Simulation summary

Task: estimate the B3LYP result for HfTiO4 [C2] (+2% biaxial strain in the (001) plane).
Answer: calculated energy gap 4.45 eV
Experiment gives HfTiO4 (orthorhombic, Pbcn) an optical gap of 3.42 eV (nanostructure, nanocrystalline sputtered film, allowed indirect transition, optical transmission).

Q: What does MACE-MPA-0 (machine-learned potential) give for SiO2 [Cmcm]?
A: The volume is 18.1 Å³ per atom.
In experiments on SiO2 (P3221), the volume is 12.54 Å³/atom (diffraction).

Q: What does HSE06@PBE give for MoO3 [Pna21]?
A: The calculated direct gap Eg,dir is 3.235 eV.
Experiment gives MoO3 (orthorhombic alpha-MoO3, Pnma) a smallest direct gap of 3.2 eV (nanostructure, diffuse reflectance spectroscopy).

Task: estimate the LDA result for Fe3Co [Cmmm] (uniaxial strain ε = +0.75% along [001]).
Answer: lattice parameter a 2.730 Å, unit-cell parameter b 3.901 Å, c lattice constant 7.856 Å, ρ 8.991 g/cc, mean distance to the closest neighbouring atom 2.381 Å and shortest Co nearest-neighbour distance 2.381 Å

Task: estimate the PBEsol result for AlN [Fm-3m] (at 6 GPa).
Answer: hole conductivity effective mass (directional harmonic mean) 0.583 m₀

Q: What does PBE give for TiC [P63/mmc]?
A: The volume is 12.1 Å³ per atom.
Experiment gives TiC (Fm-3m) a volume of 10.13 Å³/atom (diffraction).

Task: estimate the PBE+D3(BJ) result for a sheet of As2S3 (on the lattice of As2Se3).
Answer: electron affinity (EA) 4.89 eV

Q: What does PET-OMat-S (machine-learned potential) give for LiAuCl2 [P3m1]?
A: The wavenumber of the lowest-lying optical phonon at the Brillouin zone centre (negative if imaginary) is -76.79 cm^-1.

Task: estimate the PET-MAD-S 1.6 (machine-learned potential) result for Sn3Ge4Si3 [Cm].
Answer: wavenumber of the lowest-lying optical phonon at the Brillouin zone centre (negative if imaginary) 35.35 cm^-1

Q: What does r2SCAN give for tetragonal SrTiO3?
A: The calculated energy gap is 2.39 eV.
In the lab, it shows a band gap of 3.26 eV (perovskite, single crystal, 3 K, optical absorption).

Q: What does PBE0 give for BaTiO3 [Amm2]?
A: The calculated direct gap Eg,dir is 4.726 eV.
When BaTiO3 (P4mm) is measured, the smallest direct gap is 3.05 eV (298 K, optical absorption).

Q: What does r2SCAN give for α-Ga2O3 [R-3c]?
A: The isotropic shear modulus μ (Hill approximation) is 103.8 GPa, the aggregate Young's modulus Y (VRH) is 271.3 GPa, the stiffness matrix element C11 is 412.0 GPa, the stiffness matrix element C12 is 186.6 GPa and the stiffness matrix element C13 is 137.3 GPa.
Experiment gives Ga2O3 (C2/m) a shear modulus of 79.9 GPa (single crystal, resonant ultrasound spectroscopy). Experiment gives Ga2O3 (R-3c) a Young's modulus of 283.4 GPa (film, (0001) face, nanoindentation).